As2 Pb1 Te4 (space group No. 166); r2SCAN+rVV10; computed energy gap: 0.61 eV
LiAlS2 (space group I-42d); PET-OMAD-S (machine-learned potential); lowest zone-center optical phonon frequency (negative if imaginary): 127.2 cm⁻¹
Ag2 Ge1 S4 Sr1 (space group No. 23); r2SCAN (remark: without LO-TO splitting); highest optical phonon frequency at Γ: 389 cm⁻¹
Bi2 Ge1 Te4 (space group No. 166), [1-100] axis strained uniaxially by +1.5%; r2SCAN+rVV10; cell volume per atom: 32.7 A^3/atom; vs lab value: unstrained Bi2 Ge1 Te4 (R-3m): volume = 29.61 Å³/atom (diffraction)